Simulation summary

MS2 predicts that hexagonal Na3Sb (P63/mmc) has a formation energy per atom of -0.4 eV atom⁻¹. As measured, Na3Sb (P63/mmc) has a formation enthalpy of -212.5 kJ/mol (solution calorimetry in 1 M HCl).

LDA predicts that rutile VO2 (P42/mnm) has a formation energy per atom of -2.7 eV atom⁻¹. In experiments on it, the formation enthalpy is -713 kJ/mol (tetragonal).

PET-OMAD-S (machine-learned potential) gives ordered LiZn$_{0.75}$Cd$_{0.25}$As (P-43m, no. 215) a formation energy per atom of -0.5 eV atom⁻¹.

PBE predicts that Ta$_{2}$Nb$_{4}$C$_{3}$ (C2/m, no. 12) has a formation energy per atom of -0.6 eV atom⁻¹.

LDA predicts that MoV$_{3}$O$_{8}$ (Immm, no. 71) (remark: doubtful) has a formation energy per atom of -2.7 eV atom⁻¹.

PBE gives NaLiTa2O6 (R3) a formation energy per atom of -2.7 eV atom⁻¹.

r2SCAN predicts that TiSe (P63/mmc) (remark: doubtful: it includes the strain energy of another functional's geometry) has a formation energy per atom of -1.2 eV atom⁻¹. Measurements on TiSe (phase not stated) find a formation enthalpy of -222 kJ/mol (298.15 K, provisional value, uncertainty 42 kJ/mol, phase homogeneity range uncertain, calorimetry).

r2SCAN predicts that nickel disilicide (I4/mcm, no. 140) has a formation energy per atom of -0.1 eV atom⁻¹. When NiSi2 (Fm-3m) is measured, the formation enthalpy is -86.5 kJ/mol (298 K).